Computed values

Task: estimate the PBE result for monoclinic La2 O8 Sb1 Ta1 [Cm, #8] (remark: doubtful: it includes the strain energy of another functional's geometry).
Answer: mixing enthalpy with respect to Cmc21 LaTaO4 and Cmc21 LaSbO4 1.434 meV per atom

Task: estimate the LAK result for a two-dimensional structure of Al5 In1 Se3 Te3 (remark: doubtful).
Answer: IP 5.94 eV

Task: estimate the PBEsol result for tetragonal Ba1 Ge1 In2 Si1 [I4mm, #107].
Answer: lattice parameter a 4.594 angstrom and c-axis length 12.00 angstrom

Q: What does PBE+D3(BJ) give for a two-dimensional structure of monoclinic Mo1 Re1 S4 [Cm, #8] (2 layers thick)?
A: The work function is 4.39 eV.

Q: What does PBE give for a neutral Ge-on-Zr antisite in Zr2GeSiO8 [P-4m2] (24-atom cell, from the pure elements)?
A: The energy of formation is 6.40 eV.

Task: estimate the rev-vdW-DF2 result for Te substituting for S in Ta5AuS [F-43m] (1 in 4).
Answer: N(E) within ~0.4 eV of E_F 0.578 states/eV per atom

Task: estimate the PBEsol result for a neutral vacancy on the Li sublattice (V_Li) in wurtzite lithium bromide (36-atom simulation cell).
Answer: computed largest spacing between adjacent energy levels near the Fermi level 4.716 eV and computed electronic gap between occupied and empty levels 0.000 eV
In experiments on undoped LiBr (Fm-3m), the band gap is 7.6 eV.

Task: estimate the PBE result for the (110) surface of Pb4SSe3 [P4/mmm] (9.1 Å film).
Answer: IP 4.33 eV

Task: estimate the PBE result for a (100)-oriented surface of tetragonal Al4 Ga1 P5 [I-4, #82] (film 8.6 angstroms in thickness) (remark: doubtful: it includes the strain energy of another functional's geometry).
Answer: E_surf 1.45 J/m²

Task: estimate the PBE result for a neutral vacancy on the Li sublattice (V_Li) (2-fold site) in tetragonal Br1 Cl1 Li6 O2 [P4/mmm, #123] (30-atom simulation cell).
Answer: net spin magnetisation per cell 0.990 Bohr magnetons and highest spin moment of any atom 0.248 Bohr magnetons

Task: estimate the PBEsol result for Al3Ag [Pm-3m].
Answer: N(E) within ~0.4 eV of E_F 0.358 states/eV per atom

Task: estimate the r2SCAN+D3(BJ) result for a (0001)-oriented surface of hexagonal diamond tin (3.9 Å slab, dangling bonds saturated with H) (remark: doubtful: it includes the strain energy of another functional's geometry).
Answer: surface energy referenced to the bulk and molecular H2 0.395 J/m²

Task: estimate the PBE result for a (100)-oriented surface of monoclinic Fe4 Ni1 [C2/m, #12] (film 5.7 angstroms in thickness).
Answer: total magnetic moment per atom 2.36 μB per atom

Q: What does r²SCAN give for neutral antisite Si on the Sn sublattice (Si_Sn) in orthorhombic O4 Si1 Sn1 [Cmmm, #65] (biaxial ε_∥ = -1.5% on (010) ≡ {110}_tet, 24 atoms/cell, μ_i from the pure elements) (remark: doubtful: it includes the strain energy of another functional's geometry)?
A: The energy of formation is -2.89 eV.

Q: What does PBEsol give for a (11-20)-oriented surface of trigonal Al1 Cu1 Ni1 [P3m1, #156] (film 6.6 angstroms in thickness)?
A: The average nearest-neighbor distance ⟨d_NN⟩ is 2.391 angstrom, the film thickness measured between the outermost atomic centers is 5.718 angstrom and the smallest interatomic separation is 2.311 angstrom.

Task: estimate the MACE-MPA-0 (machine-learned potential) result for Zn replacing Li (Zn_Li) (next to 4 Li, 1 Na and 3 Sc) in rhombohedral Li6 Na1 Sc1 [R-3m, #166] (1/24 substitution).
Answer: substitution energy E_sub -0.83 eV

Q: What does PBEsol give for a (11-20)-oriented surface of trigonal Al3 As4 Ga1 [P-3m1, #164] (film 7.5 angstroms in thickness)?
A: The E_surf is 0.53 J/m².

Task: estimate the LDA result for a two-dimensional structure of trigonal Hf1 S1 Se1 [P3m1, #156] (4 layers thick).
Answer: computed lowest direct band-gap energy E_dir 1.478 eV

Q: What does PBEsol give for a (11-20)-oriented surface of rhombohedral Mo1 Ru1 [R-3m, #166] (film 8.3 angstroms in thickness)?
A: The N(E) within ~0.2 eV of E_F is 1.059 states/eV per atom.

Q: What does PBEsol give for the neutral N self-interstitial (N_i) in AlN (aluminum nitride) (48-atom simulation cell)?
A: The net spin magnetisation per cell is 1 Bohr magnetons and the highest spin moment of any atom is 0.259 Bohr magnetons.

Q: What does HSE06 give for a (100)-oriented surface of monoclinic HfTiO4 (hafnium titanate) [C2, #5] (film 7.3 angstroms in thickness)?
A: The computed band-gap energy is 4.76 eV.
When HfTiO4 (orthorhombic, Pbcn) is measured, the optical gap is 3.42 eV (film, annealed, indirect allowed transition, XPS Hf:Ti 0.38:0.62, optical absorption).

Task: estimate the PBE result for Sb replacing Ge (Sb_Ge) (5-fold site) in tetragonal Ge3 Ir1 La1 [I4mm, #107] (1/15 substitution).
Answer: substitution energy E_sub 0.45 eV

Task: estimate the LDA result for a (0001)-oriented surface of quartz-type germanium dioxide (film 5.8 angstroms in thickness) (remark: doubtful: it includes the strain energy of another functional's geometry).
Answer: E_surf 1.88 J/m²

Q: What does SevenNet-0 (machine-learned potential) give for orthorhombic Pt1 S4 Sn1 [Imma, #74]?
A: The Voigt–Reuss–Hill shear modulus is 14.67 GPa and the E_Hill is 37.44 GPa.